{"compound": "CuAg3Ga2Al2Te8", "space_group": "C2", "method": "r2SCAN", "volume per atom [Å^3/atom]": 29.8}
{"compound": "ordered Zr0.5Ti0.5S2", "space_group": "P2/m", "method": "r2SCAN+D3(BJ)", "volume per atom [Å^3/atom]": 20.9}
{"compound": "ordered Sn0.25Ge0.75Se2", "space_group": "C2", "method": "PBEsol", "volume per atom [Å^3/atom]": 27.9}
{"compound": "SrAuP", "space_group": "I4_1md", "method": "PBEsol", "volume per atom [Å^3/atom]": 22.5}
{"compound": "VCrFe", "space_group": "P4/nmm", "method": "PET-OMat-S (machine-learned potential)", "volume per atom [Å^3/atom]": 12.0}
{"compound": "VPt8", "space_group": "I4/mmm", "method": "HISS", "volume per atom [Å^3/atom]": 14.6}
{"compound": "ordered Cd0.75Hg0.25S", "space_group": "Amm2", "method": "WC", "volume per atom [Å^3/atom]": 24.6}
{"compound": "LaYCu2Si2", "space_group": "P-3m1", "method": "r2SCAN", "volume per atom [Å^3/atom]": 20.0}
{"compound": "ZrNb3CN3", "space_group": "P3m1", "method": "PBEsol", "volume per atom [Å^3/atom]": 10.9}
{"compound": "Cs2NaLi2Br5", "space_group": "C2/m", "method": "PET-OMat-S+D3(BJ) (machine-learned potential)", "volume per atom [Å^3/atom]": 31.6}
{"compound": "Ir2PtAl3", "space_group": "P4/mmm", "method": "HSE06", "volume per atom [Å^3/atom]": 13.7}
{"compound": "PtCo3Al4", "space_group": "Im-3m", "method": "PET-OMat-S (machine-learned potential)", "volume per atom [Å^3/atom]": 12.5}
{"compound": "Sc2ZrO", "space_group": "Cmmm", "method": "LDA", "volume per atom [Å^3/atom]": 16.5}
{"compound": "L10 AuCu", "measured": "volume 14.39 Å³/atom (diffraction)", "method": "SevenNet-0 (machine-learned potential)", "volume per atom [Å^3/atom]": 15.0}
{"compound": "BaPt2Al2", "space_group": "I4/mmm", "method": "r2SCAN", "volume per atom [Å^3/atom]": 21.7}
{"compound": "Ca4H3F5", "space_group": "P-43m", "method": "PBEsol+D3", "volume per atom [Å^3/atom]": 13.0}
{"compound": "La3Ag3In", "space_group": "P-1", "method": "r2SCAN", "volume per atom [Å^3/atom]": 28.1}
{"compound": "AgGaTeSe", "space_group": "I2_12_12_1", "method": "N12", "volume per atom [Å^3/atom]": 27.3}
{"compound": "Na2AuCoO4", "space_group": "Amm2", "method": "MACE-MPA-0 (machine-learned potential)", "remark": "not the ground state", "volume per atom [Å^3/atom]": 14.8}
{"compound": "Ir3S8", "space_group": "R-3", "method": "r2SCAN", "volume per atom [Å^3/atom]": 16.7}
{"compound": "Ba2Sr4Bi3O2", "space_group": "I4/mmm", "method": "r2SCAN", "volume per atom [Å^3/atom]": 33.0}
{"compound": "Fe3As", "space_group": "Pm-3m", "method": "PBEsol", "volume per atom [Å^3/atom]": 11.6}
{"compound": "CsKNa2Se2", "space_group": "P4mm", "method": "optB88-vdW", "volume per atom [Å^3/atom]": 31.1}
{"compound": "Pt7ZnCu", "space_group": "P312", "method": "PET-OMAD-S (machine-learned potential)", "volume per atom [Å^3/atom]": 14.5}
{"compound": "RhCu4Zn5", "space_group": "P4/mmm", "method": "PET-MAD-S 1.6 (machine-learned potential)", "volume per atom [Å^3/atom]": 12.6}
{"compound": "Mg2Sc4SnSi3", "space_group": "Amm2", "method": "PBEsol", "volume per atom [Å^3/atom]": 19.2}
{"compound": "BaSrFe4Se8", "space_group": "P4/m", "method": "SevenNet-0 (machine-learned potential)", "remark": "not the ground state", "volume per atom [Å^3/atom]": 24.0}
{"compound": "PdNiSn", "space_group": "P2_1/m", "method": "PBEsol", "volume per atom [Å^3/atom]": 15.3}
{"compound": "Cr12FeRu2", "space_group": "I4/m", "method": "PBEsol", "volume per atom [Å^3/atom]": 11.4}
{"compound": "MgZr2Ir3", "space_group": "P4/mmm", "method": "PET-OMat-S (machine-learned potential)", "volume per atom [Å^3/atom]": 17.3}
{"compound": "GaAlO3", "space_group": "P2_1/m", "method": "r2SCAN", "volume per atom [Å^3/atom]": 10.6}
{"compound": "rock salt lead sulfide", "measured": "volume 25.86 Å³/atom (120 K, diffraction)", "method": "r2SCAN+rVV10", "volume per atom [Å^3/atom]": 26.3}